Simulation summary

phenakite (beryllium silicate) / DD-r2SCANH / offset of the lowest direct gap above the band gap computed with DD-r²SCANH: 0.06 eV
(0001)-oriented BiSiTe3 surface [R-3] / r2SCAN+rVV10 / IP: 5.29 eV
indium tellurate [P312] / DFT-HSE06 / calculated minimum direct band gap: 2.88 eV / volumetric mass density: 6.80 g/cc / ΔE vs. competing phases: 91 meV/atom
TlBa6Zr6TaO21 [R-3] / DFT-r2SCAN / B_0: 165 GPa
Ba2ZnN2 [I4/mmm], temperature: 600, bands: hse06, carriers: electrons, doping: 19 / AMSET without the carriers' screening of phonons (r2SCAN's bands fitted to HSE06's, with spin-orbit coupling) / electron mobility at 600 K (AMSET): 7 cm²/Vs / μ_e (AMSET, 600 K, second-best axis): 4 cm²/Vs / POP share of the total electron scattering rate at 600 K (pure crystal): 96 % / 1/τ_POP (electrons, pure crystal, 600 K): 381.1 per ps / electron mobility at n = 10¹⁹ cm⁻³ and 600 K (AMSET): 7 cm²/Vs / electrical conductivity at an electron concentration of 10¹⁹ cm⁻³ and 600 K (AMSET): 11 S/cm
ScWN3 [R-3], wavelength: 355, thickness: 2000, diameter: 80, bias: 5, gap: HSE06, bands: semilocal / AMSET (on r2SCAN's bands) / electron mobility in the photodiode: 47.1 cm²/Vs / photodiode hole mobility μ_h: 32.4 cm²/Vs
(111)-oriented YRhSi2 surface [Cmcm] / r2SCAN+rVV10 / surface formation energy: 1.66 J/m^2
delafossite CuScO2 [R-3m] / derived from first-order quasi-harmonic phonons in HSE06 (with r2SCAN's k-mesh correction) / HSE06 thermoelastic relaxation strength Δ at 300 K: 3.47 parts per thousand
W2CuAl4Si [P-4m2] / DFT-r2SCAN / heat of formation: -0.14 eV/atom
AgSe [Pbca] / DFT-r2SCAN / calculated band gap: 0.63 eV
YS2 [P4/nmm] / vdW-DF3-opt2 / heat of formation: -1.87 eV/atom
NiCr2O7 [I41/a], (100) surface / r2SCAN+U / IP: 8.26 eV
(10-1)-oriented CuAsTeSe surface [P21/m] / DFT-r2SCAN (remark: perhaps lowered by a distortion) / surface formation energy: 0.16 J/m^2
(01-12)-oriented MgAl4Ti5N10 surface [P3m1] / DFT-r2SCAN / surface formation energy: 2.27 J/m^2
Ca2ZnSb2 [Pm] / DFT-HSE06 / calculated minimum direct band gap: 0.10 eV
(110)-oriented Li2Cd3GeTe3SeS2 surface [P1] / r2SCAN+rVV10 / surface formation energy: 0.42 J/m^2
(010)-oriented cesium tetrabromogallate surface [Pna21] / DFT-r2SCAN / IP: 7.35 eV
Mg6Pd3Sn [Cmmm] / DFT-r2SCAN / Drude plasma frequency calculated with r2SCAN: 4.79 eV / r2SCAN resistivity of a square wire of width 8 nm at 300 K: 24.1 μΩ·cm / Ziman resistivity ρ_e-ph at T = 77 K (r²SCAN): 2.33 μΩ·cm / Drude momentum relaxation time at T = 300 K calculated with r²SCAN: 16.6 fs / temperature coefficient of the phonon-limited resistivity at 300 K in r2SCAN: 0.357 % per K / ratio of the largest to the smallest principal resistivity calculated with r2SCAN: 1.84
Re6RuC [P-6m2] / DFT-r2SCAN / heat of formation: -0.04 eV/atom
Sc2Zr [Cmcm] / DFT-r2SCAN / average volume per atom: 24.2 Å3/atom
rock salt cobalt(II) oxide / harmonic phonons (r2SCAN+U, with PBEsol+U's Born charges) / minimum Γ-point optical phonon frequency using r2SCAN with a Hubbard U correction (imaginary modes negative): 306 cm-1 / highest Γ-point phonon frequency without LO-TO splitting (r2SCAN+U): 371 cm-1 / minimum phonon frequency over cell-doubling q-points calculated with r2SCAN+U (negative values indicate imaginary modes): 150 cm-1 / frequency of the most unstable phonon mode from r²SCAN+U (negative, or 0 if all modes are stable): 0 cm-1 / maximum phonon frequency ω_max calculated with r²SCAN+U: 552 cm-1 / centroid of the r2SCAN+U phonon DOS: 296 cm-1; vs experiment: highest zone-centre phonon = 336 cm⁻¹ (at room temperature, by infrared reflectivity, on a single crystal)
Li8CrMn2Si6F6 [I4/mmm] / DFT-r2SCAN / heat of formation: -1.73 eV/atom
BiMoN3 [R3c] / DFT-r2SCAN / heat of formation: 0.14 eV/atom
PtAu2Al6 [Immm] / r2SCAN, for the best-conducting or the mean polarisation / E_pl of the lowest plasmon mode (best-conducting or average polarization): 2.58 eV